DFT results

DFT (PBE) run on ferroelectric sodium nitrite finished: a-axis length = 3.642 Å, cell length b = 5.475 Å, lattice constant c = 5.609 Å, ρ = 2.049 g/cm3, nearest-neighbor distance averaged over all atoms = 1.584 Å; vs observed: a = 3.518, b = 5.382, c = 5.535 Å (120 K, on the paper's own axes), density = 2.17 g/cm³ (orthorhombic, 273 K)
PBE+D3(BJ) run on ordered WS₁.₅Se₀.₅ in P3m1 finished: Hill shear modulus = 48.71 GPa, Hill-averaged Young's modulus = 116.6 GPa, C11 = 240.3 GPa, C12 = 48.43 GPa, C13 = 11.47 GPa
DFT (PBE) run on TaSiC₂ in P3m1 finished: volume = 12.5 A^3/atom
PBE+U run on Ba₂NiGe₂O₇ in P2₁2₁2 finished: a-axis length = 8.398 Å, cell length b = 8.576 Å, lattice constant c = 5.576 Å
DFT-LDA run on ordered Al₀.₂₅In₀.₇₅N in Cm, -0.75% biaxial strain in the (010) plane finished: average electron effective mass = 0.09 m₀
DFT-LDA run on GaTe (gallium monotelluride), two-dimensional crystal, on the lattice of GaSe finished: computed band gap E_g = 0.75 eV
WC run on CrTiNbN₃ in P3̄m1 finished: computed band gap E_g = 0.00 eV
PW91 run on Ta₂NbN₃ in P6̄ finished: enthalpy of formation = -1.18 eV/atom
DFT (PBEsol) run on wurtzite SiGe in P63mc, +3% biaxial strain in the (0001) plane, other dimensions held (remark: without LO-TO splitting) finished: highest optical phonon frequency at Γ = 385 cm-1; vs observed: Si0.5Ge0.5 (diamond-type random alloy, Fd-3m): highest zone-centre phonon = 490 cm⁻¹ (film, 300 K, Raman scattering)
PET-MAD-S 1.6 (machine-learned potential) run on TaNbO₅ in Pm finished: volume = 13.8 A^3/atom
DFT (PBE) run on K₂Ge₂Se₅ in C2/c finished: average electron effective mass = 0.39 m₀
DFT-LDA run on NiPS₃ (nickel hexathiohypodiphosphate), two-dimensional crystal, +3% biaxial strain in its plane (remark: doubtful) finished: electronic DOS in a window of about ±0.2 eV centered on the Fermi energy = 0.633 states/eV per atom, strain energy = 19.53 meV per atom, average in-plane stress (tensile positive) = 3.538 N/m
r2SCAN meta-GGA run on TiTa₇Al₂C₆ in P3m1, -1% biaxial strain in the (0001) plane finished: volume = 12.6 A^3/atom
r2SCAN meta-GGA run on Mo₅Ge₃ in I4/mcm, +0.8% biaxial strain in the (001) plane finished: volume = 15.2 A^3/atom
DFT (PBEsol) run on K4CuAgP2 in C2/m finished: computed min. direct gap = 1.181 eV
DFT (PBEsol) run on BaAuAs in P6₃/mmc finished: volume = 26.8 A^3/atom